DFT results

Task: estimate the r2SCAN+rVV10 result for monoclinic SnSe3 (P21/m).
Answer: mean linear thermal expansion coefficient at 300 K within the full quasi-harmonic approximation (r2SCAN) 31.2 10⁻⁶/K, fraction of the positive contribution to thermal expansion canceled by modes with negative Grüneisen parameters at 300 K (r2SCAN) 5 % and E·⟨α_L⟩² (⟨α_L⟩ from vdW-corrected r2SCAN at T = 300 K) 18.8 J/(m³ K²)

Q: What does DFT (r2SCAN) give for tetragonal Cu2BeGeSe4 (I-4)?
A: The mean linear thermal expansion coefficient at 300 K within the full quasi-harmonic approximation (r2SCAN) is 10.7 10⁻⁶/K and the fraction of the positive contribution to thermal expansion canceled by modes with negative Grüneisen parameters at 300 K (r2SCAN) is 2 %.

Task: estimate the DFT (r2SCAN) result for rhombohedral BiSc3Te2 (R-3m).
Answer: mean linear thermal expansion coefficient at 300 K within the full quasi-harmonic approximation (r2SCAN) 13.4 10⁻⁶/K and fraction of the positive contribution to thermal expansion canceled by modes with negative Grüneisen parameters at 300 K (r2SCAN) 0.00 %

Task: estimate the r2SCAN+rVV10 result for tetragonal Nb3Se2 (I4/mmm).
Answer: mean linear thermal expansion coefficient at 300 K within the full quasi-harmonic approximation (r2SCAN) 8.7 10⁻⁶/K, lowest linear thermal expansion coefficient in any direction at 300 K (r2SCAN) 6.8 10⁻⁶/K and largest principal thermal expansion coefficient at 300 K calculated with r2SCAN 9.0 10⁻⁶/K

Q: What does DFT (r2SCAN) give for orthorhombic Zr3Mn4Ge4 (Immm)?
A: The mean linear thermal expansion coefficient at 300 K within the full quasi-harmonic approximation (r2SCAN) is 11.5 10⁻⁶/K and the fraction of the positive contribution to thermal expansion canceled by modes with negative Grüneisen parameters at 300 K (r2SCAN) is 0.00 %.

Q: What does DFT (r2SCAN) give for CaCu2Si (P21/c)?
A: The mean linear thermal expansion coefficient at 300 K within the full quasi-harmonic approximation (r2SCAN) is 16.4 10⁻⁶/K and the fraction of the positive contribution to thermal expansion canceled by modes with negative Grüneisen parameters at 300 K (r2SCAN) is 0.00 %.

Q: What does r2SCAN+rVV10 give for rhombohedral BiAs (R3m)?
A: The mean linear thermal expansion coefficient at 300 K within the full quasi-harmonic approximation (r2SCAN) is 11.5 10⁻⁶/K and the fraction of the positive contribution to thermal expansion canceled by modes with negative Grüneisen parameters at 300 K (r2SCAN) is 2 %.

Task: estimate the DFT (r2SCAN) result for orthorhombic ScPdZn (Pnma).
Answer: mean linear thermal expansion coefficient at 300 K within the full quasi-harmonic approximation (r2SCAN) 14.4 10⁻⁶/K, fraction of the positive contribution to thermal expansion canceled by modes with negative Grüneisen parameters at 300 K (r2SCAN) 1 % and mean linear CTE mismatch with 21 × 10⁻⁶/K at 300 K (r2SCAN) 7.6 10⁻⁶/K

Task: estimate the DFT (r2SCAN) result for B2 IrAl.
Answer: mean linear thermal expansion coefficient at 300 K within the full quasi-harmonic approximation (r2SCAN) 7.9 10⁻⁶/K and fraction of the positive contribution to thermal expansion canceled by modes with negative Grüneisen parameters at 300 K (r2SCAN) 0.00 %

Q: What does DFT (r2SCAN) give for rhombohedral Zr2Al4C5 (R-3m)?
A: The mean linear thermal expansion coefficient at 300 K within the full quasi-harmonic approximation (r2SCAN) is 6.1 10⁻⁶/K and the fraction of the positive contribution to thermal expansion canceled by modes with negative Grüneisen parameters at 300 K (r2SCAN) is 0.00 %.

In the lab, AlAs (F-43m) shows a linear thermal expansion coefficient of 5.2 10⁻⁶/K (sphalerite, 300 to 1100 K, mean, from lattice parameter data).
Q: What does r2SCAN+rVV10 give for AlAs?
A: The mean linear thermal expansion coefficient at 300 K within the full quasi-harmonic approximation (r2SCAN) is 4.3 10⁻⁶/K, the fraction of the positive contribution to thermal expansion canceled by modes with negative Grüneisen parameters at 300 K (r2SCAN) is 23 % and the (∂T/∂P)_S at 300 K (r2SCAN+vdW) is 2.39 K/GPa.

Task: estimate the DFT (r2SCAN) result for orthorhombic RuSi2 (Cmce).
Answer: mean linear thermal expansion coefficient at 300 K within the full quasi-harmonic approximation (r2SCAN) 6.6 10⁻⁶/K and fraction of the positive contribution to thermal expansion canceled by modes with negative Grüneisen parameters at 300 K (r2SCAN) 0.00 %

Task: estimate the DFT (r2SCAN) result for tetragonal Fe2Ni3 (I4/mmm).
Answer: mean linear thermal expansion coefficient at 300 K within the full quasi-harmonic approximation (r2SCAN) 13.0 10⁻⁶/K and fraction of the positive contribution to thermal expansion canceled by modes with negative Grüneisen parameters at 300 K (r2SCAN) 0.00 %

Q: What does DFT (r2SCAN) give for M-GdTaO4?
A: The mean linear thermal expansion coefficient at 300 K within the full quasi-harmonic approximation (r2SCAN) is 8.9 10⁻⁶/K and the fraction of the positive contribution to thermal expansion canceled by modes with negative Grüneisen parameters at 300 K (r2SCAN) is 0.00 %.

Task: estimate the DFT (r2SCAN) result for rhombohedral Ga6MoO12 (R-3).
Answer: mean linear thermal expansion coefficient at 300 K within the full quasi-harmonic approximation (r2SCAN) 11.8 10⁻⁶/K and fraction of the positive contribution to thermal expansion canceled by modes with negative Grüneisen parameters at 300 K (r2SCAN) 0.00 %

Q: What does DFT (r2SCAN) give for triclinic Na3Si3N5 (P-1)?
A: The mean linear thermal expansion coefficient at 300 K within the full quasi-harmonic approximation (r2SCAN) is 7.2 10⁻⁶/K and the fraction of the positive contribution to thermal expansion canceled by modes with negative Grüneisen parameters at 300 K (r2SCAN) is 0.00 %.

Q: What does DFT (r2SCAN) give for tetragonal BaLa2ZnO5 (I4/mcm)?
A: The mean linear thermal expansion coefficient at 300 K within the full quasi-harmonic approximation (r2SCAN) is 15.2 10⁻⁶/K and the fraction of the positive contribution to thermal expansion canceled by modes with negative Grüneisen parameters at 300 K (r2SCAN) is 0.00 %.

Measurements on MgGeO3 (R-3) find a linear thermal expansion coefficient of 7.77 10⁻⁶/K (333 K, X-ray powder diffraction).
Task: estimate the DFT (r2SCAN) result for ilmenite-type MgGeO3 (R-3).
Answer: mean linear thermal expansion coefficient at 300 K within the full quasi-harmonic approximation (r2SCAN) 7.5 10⁻⁶/K and fraction of the positive contribution to thermal expansion canceled by modes with negative Grüneisen parameters at 300 K (r2SCAN) 0.00 %

Experimentally, Al4SiC4 (P63mc) has a linear thermal expansion coefficient of 7.16 10⁻⁶/K (polycrystal, 295 to 1473 K).
Q: What does DFT (r2SCAN) give for hexagonal Al4SiC4 (P63mc)?
A: The mean linear thermal expansion coefficient at 300 K within the full quasi-harmonic approximation (r2SCAN) is 4.8 10⁻⁶/K and the fraction of the positive contribution to thermal expansion canceled by modes with negative Grüneisen parameters at 300 K (r2SCAN) is 0.00 %.

Task: estimate the r2SCAN+rVV10 result for tetragonal Al2GeTe (I-42d).
Answer: mean linear thermal expansion coefficient at 300 K within the full quasi-harmonic approximation (r2SCAN) 6.1 10⁻⁶/K and fraction of the positive contribution to thermal expansion canceled by modes with negative Grüneisen parameters at 300 K (r2SCAN) 17 %

Task: estimate the DFT (r2SCAN) result for hexagonal Ni2SbTe (P-6m2).
Answer: mean linear thermal expansion coefficient at 300 K within the full quasi-harmonic approximation (r2SCAN) 16.0 10⁻⁶/K, lowest linear thermal expansion coefficient in any direction at 300 K (r2SCAN) 14.3 10⁻⁶/K and largest principal thermal expansion coefficient at 300 K calculated with r2SCAN 15.0 10⁻⁶/K

Measurements on GeO2 (P42/mnm) find a linear thermal expansion coefficient of 4.51 10⁻⁶/K (tetragonal, 300 K, directional average).
Q: What does DFT (r2SCAN) give for rutile GeO2 (P42/mnm)?
A: The mean linear thermal expansion coefficient at 300 K within the full quasi-harmonic approximation (r2SCAN) is 5.5 10⁻⁶/K, the fraction of the positive contribution to thermal expansion canceled by modes with negative Grüneisen parameters at 300 K (r2SCAN) is 0.00 %, the lowest linear thermal expansion coefficient in any direction at 300 K (r2SCAN) is 2.2 10⁻⁶/K and the largest principal thermal expansion coefficient at 300 K calculated with r2SCAN is 6.9 10⁻⁶/K.

Task: estimate the DFT (r2SCAN) result for orthorhombic Ba2LaMn3O7 (Pmmm).
Answer: mean linear thermal expansion coefficient at 300 K within the full quasi-harmonic approximation (r2SCAN) 13.5 10⁻⁶/K, fraction of the positive contribution to thermal expansion canceled by modes with negative Grüneisen parameters at 300 K (r2SCAN) 0.00 % and Eα² at 300 K (Young's modulus E, mean linear CTE α from r2SCAN) 28.2 J/(m³ K²)

Q: What does r2SCAN+rVV10 give for rhombohedral BaGe7P12 (R-3)?
A: The mean linear thermal expansion coefficient at 300 K within the full quasi-harmonic approximation (r2SCAN) is 8.6 10⁻⁶/K, the fraction of the positive contribution to thermal expansion canceled by modes with negative Grüneisen parameters at 300 K (r2SCAN) is 0.00 %, the largest principal thermal expansion coefficient at 300 K calculated with r2SCAN is 8.6 10⁻⁶/K, the lowest linear thermal expansion coefficient in any direction at 300 K (r2SCAN) is 7.8 10⁻⁶/K and the coefficient of linear thermal expansion α along the lowest-expansion axis (300 K, vdW-corrected r²SCAN) is 7.8 10⁻⁶/K.

Task: estimate the DFT (r2SCAN) result for NaSrCu (Cmcm).
Answer: mean linear thermal expansion coefficient at 300 K within the full quasi-harmonic approximation (r2SCAN) 36.5 10⁻⁶/K, lowest linear thermal expansion coefficient in any direction at 300 K (r2SCAN) 12.5 10⁻⁶/K and largest principal thermal expansion coefficient at 300 K calculated with r2SCAN 61.9 10⁻⁶/K

In experiments on Y3Ga5O12 (Ia-3d), the linear thermal expansion coefficient is 4.5 10⁻⁶/K (garnet, single crystal, 298 K, approximate average of literature data).
Task: estimate the DFT (r2SCAN) result for Y3Ga5O12 (Ia-3d).
Answer: mean linear thermal expansion coefficient at 300 K within the full quasi-harmonic approximation (r2SCAN) 7.4 10⁻⁶/K and fraction of the positive contribution to thermal expansion canceled by modes with negative Grüneisen parameters at 300 K (r2SCAN) 0.00 %

Q: What does DFT (r2SCAN) give for Zn3Ta2O8 (C2/c)?
A: The mean linear thermal expansion coefficient at 300 K within the full quasi-harmonic approximation (r2SCAN) is 6.9 10⁻⁶/K, the fraction of the positive contribution to thermal expansion canceled by modes with negative Grüneisen parameters at 300 K (r2SCAN) is 0.00 % and the thermoelastic relaxation strength at 300 K (r2SCAN) is 6.17 parts per thousand.

Q: What does r2SCAN+rVV10 give for K2MnSe2 (Ibam)?
A: The mean linear thermal expansion coefficient at 300 K within the full quasi-harmonic approximation (r2SCAN) is 23.7 10⁻⁶/K and the fraction of the positive contribution to thermal expansion canceled by modes with negative Grüneisen parameters at 300 K (r2SCAN) is 5 %.

Task: estimate the r2SCAN+rVV10 result for ilmenite-type CuVO3 (R-3).
Answer: mean linear thermal expansion coefficient at 300 K within the full quasi-harmonic approximation (r2SCAN) 13.8 10⁻⁶/K and fraction of the positive contribution to thermal expansion canceled by modes with negative Grüneisen parameters at 300 K (r2SCAN) 0.00 %

Task: estimate the DFT (r2SCAN) result for orthorhombic La3GaO6 (Cmc21).
Answer: mean linear thermal expansion coefficient at 300 K within the full quasi-harmonic approximation (r2SCAN) 9.7 10⁻⁶/K and fraction of the positive contribution to thermal expansion canceled by modes with negative Grüneisen parameters at 300 K (r2SCAN) 0.00 %